formula  symmetry  system  method  remark  volume [Å³/atom]  lab value
tetragonal BaAu2O4  I4_1/a  -  PBEsol  -  15.1  volume 15.14 Å³/atom (diffraction)
Hf5InN4  Pm  -  rVV10  -  14.6  -
TaSi7C2Ge6  Imm2  -  r2SCAN  -  18.7  -
hexagonal HfNb2  P-6m2  -  SCAN  -  19.1  -
rhombohedral RbBaSrO6I  R3  -  MACE-MPA-0 (machine-learned potential)  -  19.1  -
Ti2PtAl3  P3m1  -  r2SCAN  -  16.2  -
tetragonal IrAlCu2  P4mm  -  revTPSS  -  12.5  -
rhombohedral CsYS2  R3m  -  r2SCAN  -  29.2  -
Ga3AlN3P  R3m  -  r2SCAN  -  13.2  -
rhombohedral Ti2GaN  R3m  -  MS-B86bl  -  13.0  -
rhombohedral PtSe  R3m  +1% biaxial strain in the (0001) plane  r2SCAN+SOC  -  19.5  -
tetragonal Cs2TaOBr4Cl  I4mm  -  r2SCAN  -  33.9  -
Sn2WS5Se  P3m1  -  rVV10  -  22.5  -
rhombohedral CrPbS2  R-3m  -  HSE12s  -  22.0  -
ScMnAsO  P4/nmm  -  HISS  doubtful  16.3  -
orthorhombic GaAl2As3  C222_1  -  r2SCAN  -  22.8  -